Computed values

Calculations on LaBi2 (C2/m) with DFT (r2SCAN) yield a bulk modulus of 50 GPa.
Calculations on hexagonal PrCu2Al3 (P6/mmm, No. 191) with DFT-PBEsol yield a bulk modulus of 103 GPa.
Calculations on tetragonal Ti4Re4H (P4/mmm, No. 123) with DFT (r2SCAN) yield a bulk modulus of 240 GPa.
With r2SCAN+rVV10, we obtain for cubic LiNi2Al (Fm-3m, No. 225) a bulk modulus of 133 GPa.
With DFT (r2SCAN), we obtain for Ni3Ge (Pmmn) a bulk modulus of 215 GPa.
With DFT (r2SCAN), we obtain for trigonal Re8OsPt (P-3m1, No. 164) a bulk modulus of 379 GPa.
Calculations on hexagonal LiYSi (P63/mmc, No. 194) with DFT-PBEsol yield a bulk modulus of 68 GPa.
Calculations on Ge2SbAs3 (P3m1) with r2SCAN+rVV10 yield a bulk modulus of 29 GPa.
Calculations on tetragonal NdAg2Ge2 (I4/mmm, No. 139) with DFT (r2SCAN) yield a bulk modulus of 91 GPa.
Calculations on tetragonal Fe2Co7Al2B8 (I-4m2, No. 119) with DFT (r2SCAN) yield a bulk modulus of 254 GPa.
Calculations on Hf2O (P-3m1) with DFT-PBEsol yield a bulk modulus of 189 GPa.
Calculations on alpha-GaF3 with DFT (r2SCAN) yield a bulk modulus of 43 GPa. In experiments on it, the bulk modulus is 28 GPa (powder, angle-dispersive X-ray diffraction up to 10 GPa).